First-principles data

## layered Li2MnO3, (001) plane strained biaxially by -1.5%
LDA results
remark: doubtful
hole mass (harmonic mean over directions): 4.225 m_e

## NaLiTaNbO6 [R3], +0.5% uniaxial strain along [1-100]
PBE results
remark: doubtful
hole mass (harmonic mean over directions): 3.342 m_e

## La3ScBr3 [Pm-3m], on the lattice of La3GaBr3
PBEsol results
density of states within about 0.2 eV of the Fermi level: 1.084 states/eV per atom

## Al2Ga2P3As [Pm, monoclinic]
PBE results
volume: 21.8 Å³/atom

## Fe6AlSbN2 [Fm-3m]
PET-OMat-S (machine-learned potential) results
lowest optical phonon at the zone centre (negative if imaginary): 47.83 cm⁻¹

## Cu2InGaO4 [Pmma, orthorhombic], uniaxial strain ε = +1.5% along [001]
PBE results
longest distance from Cu to its first shell of neighbours: 1.865 Å
mean transverse strain: -0.377 %

## γ-ZrH [P42/mmc]
PBE results
density: 5.884 g/cm³
mean distance to the nearest neighbour: 2.041 Å
lattice constant a: 3.223 Å
lattice constant c: 5.011 Å
mean distance from the Zr site to its 4 nearest neighbours: 2.041 Å
measured: a = 3.243, c = 4.948 Å (diffraction)

## γ-TiCu [P4/nmm, tetragonal], under uniaxial strain of +1.5% in the [110] direction, other dimensions fixed
r²SCAN results
computed band gap: 0.00 eV

## γ''-FeN, (001) plane strained biaxially by -2.4%
PBE results
density of states within about 0.2 eV of the Fermi level: 0.675 states/eV per atom
mean Fermi velocity: 3.434 10⁵ m/s
energy relative to the unstrained cell: 7.548 meV/atom
mean in-plane stress, positive in tension: -4.833 GPa

## CrFeCl4 [Cm], on the lattice of CrFeBr4
vdW-DF2 results
magnetic moment: 1.33 μB/atom

## Cs4SnS4 [P-43m, cubic], uniaxial strain ε = +0.75% along [110]
PET-MAD-S 1.6 (machine-learned potential) results
volume: 38.5 Å³/atom

## wurtzite ZnS [P6_3mc, hexagonal]
PBEsol results
bulk modulus: 79 GPa
measured: bulk modulus = 76 GPa (single crystal)

## TaWCo6 [P-6m2]
r²SCAN results
formation energy: 0.02 eV/atom

## Ga3Al5As8 [P3m1, trigonal], P3m1 ordered phase, 25% dissimilar pairs
r²SCAN results
volume: 22.8 Å³/atom

## AgScOSe [Pmm2, orthorhombic], at the lattice parameters of AgAlOSe
LDA results
mean Fermi velocity: 7.493 10⁵ m/s

## AuCuSn2 [R3, rhombohedral], (0001) plane strained biaxially by +1%
RPBE results
volume: 23.0 Å³/atom

## Ge3S2Se [P-3m1, trigonal]
MACE-MPA-0 (machine-learned potential) results
lowest optical phonon at the zone centre (negative if imaginary): -72.79 cm⁻¹

## Ga3AlO6 [Cm], +0.8% uniaxial strain along [010]
PBE results
longest distance from O to its first shell of neighbours: 2.109 Å
mean transverse strain: -0.197 %

## pyrite-type PtP2 [Pa-3, cubic], (001) plane strained biaxially by -1.5%
PET-OMat-S (machine-learned potential) results
energy relative to the unstrained cell: 9.975 meV/atom
mean in-plane stress, positive in tension: -6.963 GPa

## Co3C [Pnma, orthorhombic]
PBEsol results
volume: 8.7 Å³/atom

## La2PbS4 [I-42d, tetragonal], uniaxial strain ε = -1.5% along [110]
PET-MAD-S 1.6+D3(BJ) (machine-learned potential) results
volume: 24.0 Å³/atom

## CdZnTe2 [P-4m2, tetragonal], uniaxial strain ε = -0.5% along [100]
PBEsol results
remark: without LO-TO splitting
highest zone-center phonon: 174 cm-1

## Ta2NbP3 [P3m1]
PET-OMat-S (machine-learned potential) results
remark: doubtful: it relaxed to a cell whose proportions differ from the given one's by over 8%
lowest optical phonon at the zone centre (negative if imaginary): -68.49 cm⁻¹

## Na2AgBi3S6 [C2/m, monoclinic], (001) plane strained biaxially by +1%
PBE results
volume: 24.0 Å³/atom

## 2H-WS2 [P63/mmc], -2.25% uniaxial strain along [11-20], other dimensions held
GFN1-xTB (tight binding) results
remark: doubtful: it relaxed to a cell whose proportions differ from the given one's by over 8%
computed smallest direct gap: 2.164 eV
measured: unstrained WS2 (P63/mmc): smallest direct gap = 1.97 eV (spectroscopic ellipsometry)

## LiScO2 [R-3m, rhombohedral]
LAK results
remark: doubtful
electron effective mass: 1.00 m_e

## BaMnF4 [Cmc2_1, orthorhombic], ferromagnetic
LDA+U results
largest spin moment on one atom: 4.540 μB
measured: BaMnF4 (Cmc21): ordered moment = 4.8 μB (for Mn, neutron diffraction)

## NaSnP [P6_3mc, hexagonal], (10-10) plane strained biaxially by +3%
PET-OMAD-S (machine-learned potential) results
energy relative to the unstrained cell: 8.477 meV/atom
mean in-plane stress, positive in tension: 1.726 GPa

## Si3Sn [P-4m2, tetragonal], (001) plane strained biaxially by +0.8%
LDA results
computed smallest direct gap: 0.364 eV

## PbSb2Te4, atomically thin sheet
PBEsol results
ionization potential: 5.06 eV

## MoRu2 [Fd-3m]
PET-MAD-S 1.6 (machine-learned potential) results
formation energy: 0.34 eV/atom

## alpha-Zr [P63/mmc], +3% biaxial strain in the (10-10) plane
r²SCAN results
remark: doubtful
mean Fermi velocity: 3.196 10⁵ m/s
energy relative to the unstrained cell: 22.36 meV/atom